- Sc<sub>2</sub>InAl<sub>3</sub>Mg<sub>3</sub>O<sub>12</sub> in Cm, under biaxial strain of +0.5% in the (001) plane: r2SCAN meta-GGA mean electron mass 0.43 m_e
- Sr<sub>2</sub>HfPbO<sub>6</sub> in Amm2: DFT-LDA density 7.728 g/cm³, mean distance to the nearest neighbour 2.149 Å, lattice constant a 8.247 Å, lattice constant b 5.844 Å, lattice constant c 5.858 Å, mean distance from the Pb site to its 4 nearest neighbours 2.086 Å
- ordered IrGe<sub>0.5</sub>Si<sub>0.5</sub> in P4/mmm: DFT (PBE) density of states within about 0.2 eV of the Fermi level 0.488 states/eV per atom, mean Fermi velocity 5.904 10⁵ m/s
- LiNbO<sub>3</sub> in Pna2<sub>1</sub>, under biaxial strain of +2.4% in the (001) plane: MACE-MPA-0+D3(BJ) (machine-learned potential) volume 11.2 Å³/atom; vs observed: unstrained LiNbO3 (R3c): volume = 10.62 Å³/atom (293 K, diffraction)
- Pt<sub>2</sub>Cu<sub>2</sub>Al in I4/mmm: WC density of states within about 0.2 eV of the Fermi level 0.219 states/eV per atom
- NbMoS<sub>3</sub>Se in P3m1, +3.6% biaxial strain in (0001), no Poisson relaxation: PBE+D3(BJ) computed band gap 0.00 eV
- Sr<sub>4</sub>Al<sub>2</sub>PN in Amm2: DFT-LDA (remark: doubtful: it includes the strain energy of another functional's geometry) energy of formation -0.58 eV/atom
- Cs2PbTe3 in Cmcm: DFT (PBE) density of states within about 0.4 eV of the Fermi level 0.331 states/eV per atom
- W3ReS4Se4 in P3m1: PET-OMAD-S (machine-learned potential) (remark: doubtful: it includes the strain energy of another functional's geometry) energy of formation -0.61 eV/atom
- LiAsSe<sub>2</sub> in C2/m, initial space group P-1: PET-MAD-S 1.6 (machine-learned potential) bulk modulus 22 GPa
- Ge<sub>2</sub>SiN<sub>4</sub> in Imma, -3% biaxial strain in (001), no Poisson relaxation: DFT (PBE) mean electron mass 0.38 m_e
- Ga<sub>4</sub>N<sub>3</sub>Sb in P3m1: rev-vdW-DF2 volume 15.5 Å³/atom
- ordered In<sub>0.5</sub>Ga<sub>0.5</sub>S in P-6m2: PET-OMat-S+D3(BJ) (machine-learned potential) shear modulus (Hill average) 18.01 GPa, Young's modulus (Hill average) 45.48 GPa, elastic constant C11 87.56 GPa, elastic constant C12 26.69 GPa, elastic constant C13 11.25 GPa, elastic constant C33 40.24 GPa
- Ba<sub>2</sub>TiSnO<sub>6</sub> in Fm-3m: DFT (PBE) energy relative to the Pmm2 order -3.875 meV/atom
- 8H-ZnS: HSE06@PBE computed band gap 3.34 eV; vs observed: band gap = 3.83 eV (8H)
- InPbTe in R-3m, pressure: 3 GPa: DFT-LDA density of states within about 0.2 eV of the Fermi level 0.134 states/eV per atom